formula, symmetry, case, method, calculated band gap [eV], expt.
(010)-oriented MgCd3SSe3 surface, Cm, film 8.5 angstroms in thickness, HSEsol, 2.7, -
InGa4P2As3, I-4m2, "(100) surface, 8.0 Å film", r2SCAN+D4, 1.3, -
TiZn3, P63/mmc, "(0001) surface, 8.5 Å film", HSE06 hybrid DFT, 0.0, -
Mn2Ge (manganese germanide), I4/mmm, "(100) face, film 8.8 angstroms in thickness", HSE06 hybrid DFT, 0.0, -
InSbSe3, P3m1, "sheet, 3-layer-thick film", N12-SX, 0.5, bulk InSbSe3 (Pnma): band gap = 0.92 eV (optical measurement)
OsTe2 (osmium telluride), Pnnm, "(100) face, film 10.5 angstroms in thickness", HSE06 hybrid DFT, 0.0, -
RbTlIn2I2Cl2, P2/m, -, optB88-vdW, 2.0, -
CaNi3Sb2 (calcium nickel antimonide), C2/m, "(100) face, film 14.2 angstroms in thickness", HSE06 hybrid DFT, 0.0, -